Simulation summary

In experiments on unstrained Cu2CdGeSe4 (I-42m), the band gap is 1.14 eV (powder, external quantum efficiency edge).
Q: What does DFT-LDA give for Cu2CdGeSe4 [#82] (constrained to the Cu2ZnGeSe4 lattice)?
A: The theoretical band gap is 0.0 eV.

Q: What does MN15 give for LaAlS3 [#167] (uniaxial strain ∥ [1-100]: +3%, transverse dimensions constant) (remark: doubtful: the cells may differ in a second way, such as a distortion that only some of them made, so their differences needn't come from the stated change)?
A: The theoretical band gap is 4.1 eV.

Task: estimate the LDA (VWN) result for PtNi6Ge [#187] (ISPIN = 1).
Answer: density of states N(E) averaged over approximately E_F ± 0.2 eV 1.800 states/eV per atom

Task: estimate the DFT-LDA result for SnB2O3F2 [#157].
Answer: theoretical minimum vertical band gap 4.726 eV

Q: What does BLYP give for NiCu2In3 [P3m1]?
A: The density of states N(E) averaged over approximately E_F ± 0.2 eV is 0.367 states/eV per atom.

Task: estimate the DFT (r2SCAN) result for O [P42/mnm] (at 1.5 GPa).
Answer: largest single-site spin moment (m_max) 0.660 Bohr magnetons

Task: estimate the hybrid DFT (HSE06) result for Cu2Ga2Sn [P-3m1] (on the lattice of Rh2Ga2Sn).
Answer: density of states N(E) averaged over approximately E_F ± 0.2 eV 0.264 states/eV per atom

Q: What does DFT-LDA give for Pb2ZnSnTe4 [#123] (at p = 1.5 GPa)?
A: The density of states N(E) averaged over approximately E_F ± 0.2 eV is 0.227 states/eV per atom.

Task: estimate the CAM-B3LYP result for Na2H11PO8 [Pmn21] (+3% uniaxial strain along [100], other dimensions held).
Answer: theoretical minimum vertical band gap 10.20 eV

Task: estimate the hybrid DFT (HSE06) result for Hf3Ti2In3 [#71].
Answer: density of states N(E) averaged over approximately E_F ± 0.2 eV 0.530 states/eV per atom

Task: estimate the DFT (PBEsol) result for NaIn2TiCl6 [#148].
Answer: theoretical density 3.343 g/cm³, average distance from each atom to its closest neighbor 2.584 Å, a 7.319 Å, c 16.48 Å and ⟨d⟩ from the Na site to its 6 NNs 2.761 Å

Q: What does rMS-RPBEl give for TiW2 [#194]?
A: The density of states N(E) averaged over approximately E_F ± 0.4 eV is 0.575 states/eV per atom.